| Compound | Symmetry | Theory | Result | experiment |
|---|---|---|---|---|
| Sr$_{2}$MnCoO$_{6}$ | P4/mmm | LAK | total magnetic moment per atom 0.63 μB per atom | - |
| rock salt barium sulfide | Fm$\bar{3}$m | PW91 | V/N 33.3 Å3/atom | volume 32.58 Å³/atom (diffraction) |